First-principles data

DSH gives ScTeI (No. 156) a computed maximum gap around the Fermi energy of 2.525 eV and a computed energy gap between occupied and unoccupied states of 2.525 eV.

GW (G₀W₀@HSE06) predicts that a neutral O vacancy defect (site 3 of 4) in Na4TiO4 (No. 2) (36-atom cell) (remark: doubtful) has a computed maximum gap around the Fermi energy of 3.436 eV.

LDA predicts that a Ge-for-O substitution (4-fold site) in Ca2Ga2O5 (No. 46) (1 in 20) (remark: doubtful) has a computed maximum gap around the Fermi energy of 0.517 eV.

DD-r²SCANH gives a S-for-O substitution in Ba2ZrSnO6 (No. 139) (1 in 18) a computed maximum gap around the Fermi energy of 5.667 eV and a computed energy gap between occupied and unoccupied states of 5.667 eV. As measured, undoped BaZr0.5Sn0.5O3 (alloy, Pm-3m) has a band gap of 4.2 eV (UV-vis diffuse reflectance at room temperature).

HSE06 predicts that a neutral Ge-on-Si antisite (site 2 of 4) in SnSi2Ge3 (No. 6) (24-atom cell) has a computed maximum gap around the Fermi energy of 0.699 eV and a computed energy gap between occupied and unoccupied states of 0.699 eV.

r²SCAN gives a neutral Pb vacancy (site 2 of 3) in MgPb3Se2Te2 (R3m) (32-atom cell) a computed maximum gap around the Fermi energy of 0.985 eV and a computed energy gap between occupied and unoccupied states of 0.000 eV.

HSE06 predicts that a Sr-for-K substitution (site 1 of 2) in K2TlAsCl6 (No. 146) (1 in 6) has a computed maximum gap around the Fermi energy of 1.745 eV, a computed energy gap between occupied and unoccupied states of 0.846 eV, a total spin magnetic moment of the cell of 1 μ_B and a largest on-site spin moment of 0.430 μ_B.

HSE06 predicts that a Br-for-O substitution (next to 1 Ge) in Bi2Ge3O9 (No. 176) (1 in 18) has a computed maximum gap around the Fermi energy of 2.131 eV, a computed energy gap between occupied and unoccupied states of 1.726 eV, a total spin magnetic moment of the cell of 1 μ_B and a largest on-site spin moment of 0.153 μ_B.

mBJ gives Hf2N2O (No. 139) a computed maximum gap around the Fermi energy of 3.127 eV and a computed energy gap between occupied and unoccupied states of 3.127 eV.

HSE06 predicts that a Cl-for-Br substitution in Ba2H3Br (No. 164) (1 in 9) has a computed maximum gap around the Fermi energy of 3.140 eV and a computed energy gap between occupied and unoccupied states of 3.140 eV.

PBE0 gives a Bi-for-Sb substitution (site 1 of 4) in Ge2Sb4SeTe7 (No. 8) (1 in 12) a computed maximum gap around the Fermi energy of 0.630 eV and a computed energy gap between occupied and unoccupied states of 0.630 eV.

PBEsol predicts that a neutral Se vacancy defect (site 1 of 2) in Ge7S2Se2Te3 (No. 8) (56-atom cell) has a computed maximum gap around the Fermi energy of 0.263 eV and a computed energy gap between occupied and unoccupied states of 0.263 eV.

HSE06 predicts that an I-for-Se substitution in MgZn3SeTe3 (No. 160) (1 in 4) has a computed maximum gap around the Fermi energy of 2.027 eV and a computed energy gap between occupied and unoccupied states of 0.000 eV.

SCAN0 gives CuAu-ordered CuInS2 (No. 115) a computed maximum gap around the Fermi energy of 1.979 eV and a computed energy gap between occupied and unoccupied states of 1.979 eV. In the lab, CuInS2 (chalcopyrite, I-42d) shows a band gap of 1.6 eV (single crystal, optical absorption).

r²SCAN0 gives Se substituting for W in triclinic CuWO4 (P-1) (1 in 4) (remark: not the ground state) a computed maximum gap around the Fermi energy of 4.286 eV, a computed energy gap between occupied and unoccupied states of 4.286 eV, a total spin magnetic moment of the cell of 4 μ_B and a largest on-site spin moment of 0.833 μ_B. As measured, CuWO4 (P-1) has an optical gap of 2.3 eV (from a fit that assumes an indirect gap, at room temperature, by optical absorption, on a single crystal).

HSE06 gives Pt substituting for Hg in stannite Cu2HgSiTe4 (I-42m) (1 in 4) a computed maximum gap around the Fermi energy of 0.314 eV and a computed energy gap between occupied and unoccupied states of 0.000 eV.

HSE06+D3(BJ) gives a neutral S-on-Pt antisite (next to 6 S) in HfPt2S3Se3 (No. 156) (36-atom cell) a computed maximum gap around the Fermi energy of 0.586 eV and a computed energy gap between occupied and unoccupied states of 0.586 eV.

LDA gives a neutral P vacancy defect in BeSnPAs (No. 9) (32-atom cell) a computed maximum gap around the Fermi energy of 0.349 eV and a computed energy gap between occupied and unoccupied states of 0.000 eV.

r²SCAN gives a Ba-for-Ti substitution in tetragonal PbTiO3 (1 in 8) a computed maximum gap around the Fermi energy of 2.309 eV and a computed energy gap between occupied and unoccupied states of 0.000 eV.

optB88-vdW predicts that a Cu-for-Ga substitution in hexagonal InGaO3 (1 in 6) has a computed maximum gap around the Fermi energy of 0.721 eV and a computed energy gap between occupied and unoccupied states of 0.701 eV. Experimentally, undoped InGaO3 (β-Ga2O3 type, C2/m) has a band gap of 3.3 eV (approximate).

HSE06 predicts that a neutral As-on-Sb antisite (site 1 of 4) in Al8As3Sb5 (Pm) (64-atom cell) has a computed maximum gap around the Fermi energy of 1.510 eV and a computed energy gap between occupied and unoccupied states of 1.510 eV.

HSE06 gives a Sb-for-Te substitution (site 2 of 3) in Zn4STe3 (No. 156) (1 in 12) (remark: doubtful) a computed maximum gap around the Fermi energy of 1.040 eV.

HSE06 predicts that an As-for-O substitution in α-Ga2O3 (No. 167) (1 in 24) has a computed maximum gap around the Fermi energy of 1.475 eV, a computed energy gap between occupied and unoccupied states of 1.475 eV, a total spin magnetic moment of the cell of 1 μ_B and a largest on-site spin moment of 0.328 μ_B. When undoped Ga2O3 (α, corundum, R-3c) is measured, the band gap is 5.1 eV.

r²SCAN gives a P-for-O substitution (site 1 of 3) in LaB3O6 (No. 15) (1 in 36) (remark: doubtful: the cell isn't fully relaxed) a computed maximum gap around the Fermi energy of 2.114 eV and a computed energy gap between occupied and unoccupied states of 2.011 eV.

LDA gives Ga4BAs3Sb2 (Cm) a computed maximum gap around the Fermi energy of 0.246 eV and a computed energy gap between occupied and unoccupied states of 0.246 eV.

HSE06 predicts that As substituting for Te (site 6 of 6) in Cd3HgZn2Te6 (P3m1) (4.17% As) (remark: doubtful: differences from other cells or methods may come from unequal k-meshes, smearings or other settings) has a computed maximum gap around the Fermi energy of 1.025 eV.

r²SCAN gives a S-for-Te substitution in ZnTe (No. 216) (6.25% S) a computed maximum gap around the Fermi energy of 1.717 eV and a computed energy gap between occupied and unoccupied states of 1.717 eV. In experiments on undoped ZnTe (F-43m), the band gap is 2.26 eV (bulk).

HSE06 gives a Pd-for-Si substitution (site 1 of 2) in keatite (SiO2) (1 in 12) a computed maximum gap around the Fermi energy of 2.590 eV, a computed energy gap between occupied and unoccupied states of 2.034 eV, a total spin magnetic moment of the cell of 2 μ_B and a largest on-site spin moment of 0.768 μ_B. In the lab, undoped SiO2 (amorphous, fused silica) shows a band gap of 9.0 eV (298 K).

r²SCAN gives a Zn-for-Ga substitution in In3Ga2AlAs6 (No. 25) (1 in 4) a computed maximum gap around the Fermi energy of 0.585 eV and a computed energy gap between occupied and unoccupied states of 0.000 eV.

HSE06+D3(BJ) gives a neutral Se-on-Te antisite (site 1 of 2) in InGa3TeSe3 (No. 1) (32-atom cell) a computed maximum gap around the Fermi energy of 1.319 eV and a computed energy gap between occupied and unoccupied states of 1.319 eV.

GW (G₀W₀@PBEsol) predicts that a neutral Te vacancy defect (site 1 of 6) in Mg2Cd5STe6 (No. 8) (28-atom cell) has a computed maximum gap around the Fermi energy of 1.693 eV and a computed energy gap between occupied and unoccupied states of 1.693 eV.

HSE06 gives a Ga-for-Cd substitution (site 4 of 5) in Cd7HgS7Se (No. 8) (1 in 14) a computed maximum gap around the Fermi energy of 1.467 eV and a computed energy gap between occupied and unoccupied states of 0.000 eV.